First-principles data

crystal; symmetry; system; theory; remark; calculated E_gap [eV]; experiment
Bi2O2Se; I4/mmm; r²SCAN-relaxed geometry; HISS; -; 1.44; -
Cu2Rb2S4Ti; P4_2/mcm; r²SCAN-relaxed geometry; PBE0; -; 3.34; band gap = 2.19 eV (optical absorption)
K2Sn2S5; C2/c; -; r2SCAN+rVV10; -; 1.88; band gap = 2.36 eV (monoclinic)
LaRhO3; Pnma; on the r2SCAN structure; HSE06; -; 2.14; band gap = 1.35 eV
bismite (Bi2O3); -; r²SCAN-relaxed geometry; r2SCANh; -; 3.39; band gap = 2.8 eV (α, monoclinic)
alpha-IO7Sb5; -; -; r2SCANh; -; 3.68; optical gap = 3.3 eV (2MC, single crystal, 298 K, optical absorption edge)
Ba4O10Ru3; Cmce; -; revPBE; -; 0.18; -
Ba3Cs2O14P4; P2_12_12_1; r²SCAN-relaxed geometry; B3LYP; -; 6.90; -
wolframite-type MgWO4; P2/c; -; revTPSS; -; 3.43; band gap = 4.06 eV (wolframite, monoclinic)
rock salt ClLi; -; -; HSE06; -; 7.78; band gap = 9.4 eV
C; Fd-3m; -; HSEsol; -; 5.29; band gap = 5.5 eV (diamond, 298 K)
Ba4Ga5LiSe12; P-42_1c; after r2SCAN+rVV10 structural relaxation; HISS; -; 3.34; -
lawrencite (Cl2Fe); -; -; PBE0; -; 4.41; -
spinel S4Sc2Zn; -; r²SCAN-relaxed geometry; G₀W₀@r2SCAN, plus r2SCAN's shift by spin-orbit coupling; -; 2.04; band gap = 2.07 eV (powder, diffuse reflectance)
CsCl-type BrCs; Pm-3m; -; r2SCANh; -; 5.82; band gap = 7.3 eV (CsCl type, mostly low-temperature values)
Mn3S12Sb4Sm2; C2/m; -; HSEsol; 4f levels left out; 1.56; optical gap = 1.5 eV
CdI2-type Cl2V; P-3m1; -; PBE; -; 1.53; -
H2Mg7O16Si4; C2; -; r2SCANh; -; 6.35; -
FeGa3; P4_2/mnm; r²SCAN-relaxed geometry; G₀W₀@HSE06; -; 0.76; -
Ba2CuO6Te; C2/m; -; B3LYP; it relaxed far from the starting structure; 3.39; -
SbTeI; C2/m; -; B3LYP; it relaxed far from the starting structure; 2.01; SbTeI (phase not stated): optical gap = 1.28 eV (in the basal plane, E perpendicular to c)
AgIn3K2Se6; C2/c; after r2SCAN+rVV10 structural relaxation; LC-ωPBE; -; 6.72; -
Ge2Na2S6Zn; Cc; -; r2SCANh; -; 3.47; band gap = 3.25 eV
CuHgO6Se2; P2_1/c; r²SCAN-relaxed geometry; LC-ωPBE; -; 9.10; -
C6CrO6; Pnma; -; HSE06+D3; D3 may have made this false; 4.81; -
Bi2CdS4; C2/m; -; BEEF-vdW; -; 1.57; -
AlCl3; C2/m; -; SCAN; -; 5.96; -
BaGa2Si2O8; C2/c; -; HSE06+D3; -; 6.08; -
Ni3O6Te; R3; r2SCAN+U relaxed structure; PBEsol+DMFT at 600 K, paramagnetic; -; 2.90; optical gap = 2.6 eV (roughly, the onset of strong interband transitions, at 4.2 and 300 K, from optical transmittance, on a single crystal)
natrotantite (Na2O11Ta4); -; -; optB86b-vdW; -; 3.55; band gap = 4.1 eV (powder, UV-vis diffuse reflectance)
Ba3Bi2O9Te; P-3c1; r²SCAN-relaxed geometry; G₀W₀@r2SCAN, plus r2SCAN's shift by spin-orbit coupling; -; 2.76; -
S4TaTl3; I-43m; after r2SCAN+rVV10 structural relaxation; QSGW; -; 4.05; optical gap = 2.6 eV (optical transmittance edge)